BiScTe3 (C2/m) by r²SCAN+rVV10 → formation energy -0.82 eV per atom
Cu6ThO8 (Fm-3m) by r²SCAN+U → bulk modulus 135 GPa
Ba4SiP4 (P4_2/nmc) by LAK → computed band gap 0.82 eV
GeNbO4 (C2/m) by r²SCAN+rVV10 → density 6.07 g/cm³, energy above competing phases 50 meV/atom, cohesive energy 6.08 eV/atom
Zr9C (R3m) by r²SCAN → density 6.36 g/cm³, energy above competing phases 25 meV/atom, cohesive energy 6.08 eV/atom, states at Fermi level 0.67 per eV per atom
MgAl2O4 (R3m) by r²SCAN → shear modulus 75 GPa, Young's modulus 199 GPa; vs lab value: MgAl2O4 (Fd-3m): shear modulus = 106 GPa (294 K, impulse excitation of vibration); MgAl2O4 (spinel, Fd-3m): Young's modulus = 280 GPa (approximate, transparent ceramic)
CaMnHf2Se6 (I4_1/amd) by r²SCAN → largest atomic moment 4.30 μB, magnetisation 0.00 T, lead of parallel spins over the best other order -4 meV per magnetic atom
TlNi2Te3 (P-3m1) by r²SCAN+rVV10 → shear modulus 20 GPa, Young's modulus 52 GPa
Ti15CrC8 (R3m) by PBEsol → bulk modulus 146 GPa
scandium selenite (P6_3/m) by r²SCAN+rVV10 → density 3.68 g/cm³, energy above competing phases -16 meV/atom, cohesive energy 4.99 eV/atom
Cs4SnTe4 (I-42m), (001) face by r²SCAN+rVV10 → surface energy 0.16 J/m²
CaMn2GeN4 (Cmcm) by r²SCAN → density 5.06 g/cm³, energy above competing phases 208 meV/atom, cohesive energy 4.44 eV/atom
Cu5Si2S (Cmcm) by r²SCAN → formation energy -0.06 eV per atom
FeCo3 (P-6m2) by r²SCAN → computed band gap 0.00 eV
sulfur (I4_1/acd) by r²SCAN+D4 → formation energy 0.05 eV per atom; vs lab value: S (monoclinic, P21/c): formation enthalpy = 0.297 kJ/mol (298 K, relative to orthorhombic sulfur)
La2Cu2O5 (Pbam) by r²SCAN+U → formation energy -2.45 eV per atom